Q: What does HSEsol give for Tl2GeTe3 in #12?
A: The calculated lowest direct bandgap is 0.80 eV and the volumetric mass density is 7.01 g cm⁻³.
Experiment gives Tl2GeTe3 (orthorhombic) a density of 7.61 g/cm³ (single crystal, calculated from lattice parameters, X-ray).

Task: estimate the r2SCAN+rVV10 result for Cs3FeO3 in Amm2.
Answer: largest atom-resolved magnetic moment 2.26 μ_B and net magnetization 0.00 T

Q: What does HSEsol give for rubidium copper mercury telluride (RbCuHgTe2) in #119?
A: The formation energy from the elements is -0.5 eV/atom.

Task: estimate the r2SCAN+rVV10 result for Pr2CuSb4 in P-4m2 (remark: 4f moments left out).
Answer: magnetic moment per atom 0.0 Bohr magnetons per atom

Task: estimate the r2SCAN result for potassium chromium selenide (KCrSe2) in #122.
Answer: formation energy from the elements -0.9 eV/atom

Q: What does r2SCAN give for cubic Rb2KFeF6?
A: The magnetic moment per atom is 0.0 Bohr magnetons per atom.

Q: What does r2SCAN+U give for MoF3 in P63/mcm?
A: The volume per atom is 16 Å³ per atom.
In the lab, MoF3 (Pm-3m) shows a volume of 14.81 Å³/atom (diffraction).

Q: What does DD-r2SCANH with spin-orbit coupling give for cesium tin oxide (Cs2Sn2O3) in #166?
A: The calculated electronic band gap is 2.2 eV.

Q: What does r2SCAN give for Li3Ru4O9 in C2/m?
A: The largest atom-resolved magnetic moment is 0.87 μ_B, the net magnetization is 0.22 T, the magnitude of the spin polarisation of the Fermi-level density of states is 97 % and the energy gain of the FM state over the most stable alternative spin configuration is 14 meV per magnetic atom.

Task: estimate the PBEsol result for L12 NiPt3 (remark: the magnetic order is undecided).
Answer: largest atom-resolved magnetic moment 0.64 μ_B, net magnetization 0.21 T, magnitude of the spin polarisation of the Fermi-level density of states 52 % and energy gain of the FM state over the most stable alternative spin configuration 4 meV per magnetic atom

Q: What does r2SCAN give for Ti2CBi2 in P63/mmc?
A: The volumetric mass density is 8.36 g cm⁻³, the cohesive energy per atom is 4.84 eV/atom and the N(EF) is 0.48 per eV per atom.

Q: What does r2SCAN+rVV10 give for potassium tantalum nitride (KTaN2) in #33?
A: The formation energy from the elements is -1.1 eV/atom.

Q: What does r2SCAN+rVV10 give for barium zinc chloride (BaZnCl4) in #88?
A: The magnetic moment per atom is 0.0 Bohr magnetons per atom.

Q: What does PBE give for the Ir-In compound IrIn2 in #70?
A: The formation energy from the elements is -0.2 eV/atom.

Task: estimate the HSE06 result for NaBe2(BO3)F2 (NBBF) in #150.
Answer: calculated lowest direct bandgap 7.23 eV

Task: estimate the r2SCAN result for manganese titanium nitride (MnTi3N4) in #123.
Answer: volumetric mass density 5.58 g cm⁻³, cohesive energy per atom 6.15 eV/atom and N(EF) 0.32 per eV per atom

Q: What does r2SCAN+rVV10 give for cesium palladium iodide (Cs2PdI6) in #139?
A: The mass fraction released as I in the first step is 22.4 %.

Q: What does r2SCAN give for FeGe2 in I4/mcm?
A: The largest atom-resolved magnetic moment is 2.08 μ_B, the net magnetization is 0.00 T, the magnitude of the spin polarisation of the Fermi-level density of states is 0.0 % and the energy gain of the FM state over the most stable alternative spin configuration is -68 meV per magnetic atom.
In experiments on FeGe2 (I4/mcm), the ordered moment is 1 μB (for Fe, 4.2 K, approximate).

Task: estimate the HSE06 result for KClF2 in #123.
Answer: calculated lowest direct bandgap 4.29 eV

Q: What does r2SCAN+rVV10 give for Mo3TeS3 in #148?
A: The magnetic moment per atom is 0.0 Bohr magnetons per atom.

Task: estimate the GW (G0W0 from r2SCAN) result for lithium vanadium sulfide (Li3VS4) in #121 (start: r²SCAN).
Answer: calculated electronic band gap 3.2 eV

Task: estimate the r2SCAN+U+rVV10 fit to orders, mean field result for VCl2 (vanadium(II) chloride) in #34 (transition: Néel).
Answer: molecular-field Néel point (fit to ordered spin states) 541 K

Task: estimate the r2SCAN result for V4BeSiSb2 in #140.
Answer: magnetic moment per atom 0.0 Bohr magnetons per atom

Q: What does r2SCAN+U give for barium iron oxide (Ba2FeO3) in #62?
A: The magnetic moment per atom is 0.0 Bohr magnetons per atom.